crystal & space group & functional & formation energy [eV/atom] & experimental value \\
\hline
Al(N3)Cl2 & P-1 & r2SCAN+rVV10 & -0.7 & - \\
AgO & Cccm & r2SCAN+rVV10 & -0.2 & AgO (P21/c): formation enthalpy = -12 kJ/mol (at 298 K) \\
NaW$_2$O$_6$F & Cc, #9 & DFT (r2SCAN) & -2.3 & - \\
KMg2Cd2As3 & R-3m & DFT (r2SCAN) & -0.6 & - \\
Ni$_2$PtGa$_3$ & Cmmm, #65 & DFT (r2SCAN) & -0.5 & - \\
Ta7O15 & I-4m2 & r2SCAN+rVV10 & -2.9 & - \\
MgTh2N2S2 & R-3m & DFT (r2SCAN) & -2.1 & - \\
Ca(BF$_4$)$_2$ & I4/m, #87 & r2SCAN+rVV10 & -3.5 & - \\
Zr$_3$Pb & Pm$\bar{3}$n, #223 & DFT (r2SCAN) & -0.2 & - \\
Li$_7$TiSi & P3m1, #156 & DFT (r2SCAN) & 0.0 & - \\
Sc$_3$Ir$_3$SnP$_2$ & P$\bar{6}$2m, #189 & DFT (r2SCAN) & -1.2 & - \\
KPd$_3$Bi$_2$Te$_2$ & P$\bar{3}$m1, #164 & r2SCAN+rVV10 & -0.5 & - \\